## AuPt in Pmmn
PBEsol results
electron-phonon coupling constant λ: 0.298
electrons' mean free path at 300 K: 12.29 nm

## Sc3Br2ClI6 in Cm
LDA results
highest zone-centre vibration of the computed cell: 436.2 cm⁻¹

## MgZr3 in Pm-3m
HISS+SOC results
calculated band gap: 0.00 eV

## K₂Li₂Se₄Ti in C222
r2SCAN+D3(BJ)+SOC results
volume: 26.1 Å³ per atom

## CuPdP in P4/nmm
mBEEF results
remark: doubtful: it includes the strain energy of another functional's geometry
formation energy: -0.13 eV per atom

## Pd₇Ti in Fm3̄m, -1.5% (001) biaxial strain
EAM (force field) results
energy relative to the unstrained cell: 2.630 meV/atom
mean in-plane stress, positive in tension: -1.938 GPa

## AgInLiZn in F4̄3m
PBEsol results
density of states within about 0.2 eV of the Fermi level: 0.250 states/eV per atom
mean Fermi velocity: 12.47 10⁵ m/s
shear modulus (Hill average): 17.92 GPa
Young's modulus (Hill average): 49.38 GPa
elastic constant C11: 70.00 GPa
elastic constant C12: 65.80 GPa

## Bi2ScAlO6 in R3
r²SCAN results
formation energy: -2.44 eV per atom

## In₄PbS₃ in I4/mmm
r2SCAN+SOC results
formation energy: -0.41 eV per atom

## gadolinium vanadate (GdVO₄) in P4/nbm
MACE-MPA-0+D3(BJ) (machine-learned potential) results
volume: 12.2 Å³ per atom
experiment: GdVO4 (I41/amd): volume = 13.86 Å³/atom (293 K, diffraction)

## AlAs₃BIn in P3m1
r²SCAN results
lattice constant a: 3.905 Å
lattice constant c: 9.816 Å
density: 4.834 g/cm³
mean distance to the nearest neighbour: 2.311 Å

## HgCN2 in P21/c, +2.4% uniaxial strain along [001], other dimensions held
DD-RSH-CAM results
calculated band gap: 4.09 eV

## Al2PAs in C2/m
r²SCAN results
density: 2.961 g/cm³
mean distance to the nearest neighbour: 2.371 Å
lattice constant a: 13.51 Å
lattice constant b: 3.944 Å
lattice constant c: 6.830 Å
β of the conventional cell: 99.67 °

## Cu₃Sn in I4/mmm
SG4 results
volume: 13.8 Å³ per atom
experiment: Cu3Sn (Cmcm): volume = 14.28 Å³/atom (293 K, diffraction)

## FNa₃Te in Pm3̄m, +3.6% uniaxial deformation along [111]
r²SCAN results
static dielectric constant: 10.2

## T′-phase lanthanum cuprate, +1% (110) biaxial strain
r²SCAN results
lowest optical phonon at the zone centre (negative if imaginary): 118.9 cm⁻¹

## Cu₆S₄Se₄SnW in Imm2
r²SCAN results
formation energy: -0.44 eV per atom

## IrSnTe in P21/c, -4.5% biaxial strain in the (001) plane
r²SCAN results
lattice constant a: 6.400 Å
lattice constant b: 6.309 Å
lattice constant c: 6.866 Å
density: 11.37 g/cm³
mean distance to the nearest neighbour: 2.575 Å
shortest distance from Te to its first shell of neighbours: 2.562 Å

## α-Sn in Fd-3m, -1% biaxial strain in the (110) plane
LDA results
calculated band gap: 0.00 eV
experiment: unstrained Sn (α, Fd-3m): band gap = 0.0 eV (0 K)

## wurtzite cadmium telluride in P6₃mc, under 8 GPa
PBEsol results
calculated band gap: 1.10 eV
experiment: CdTe (P63mc): band gap = 1.47 eV (film, UV-Vis absorption)

## 2H-niobium disulfide, +2.25% shear deformation between [11̄00] and [0001]
HSE06+D3(BJ) results
remark: without LO-TO splitting
highest zone-center phonon frequency: 441 cm⁻¹
experiment: unstrained NbS2 (3-layer polytype, R3m): highest zone-centre phonon = 450 cm⁻¹ (Raman spectroscopy)

## B₂NRh₂Sr in I4/mmm, under 10 GPa
LDA results
density of states within about 0.2 eV of the Fermi level: 0.248 states/eV per atom

## Ti2Rh in I4/mmm, -3.6% biaxial strain in the (001) plane
HISS results
lowest optical phonon at the zone centre (negative if imaginary): 188.2 cm⁻¹

## AgAsCaS₄ in I4̄
PBEsol results
remark: without LO-TO splitting
highest zone-center phonon frequency: 395 cm⁻¹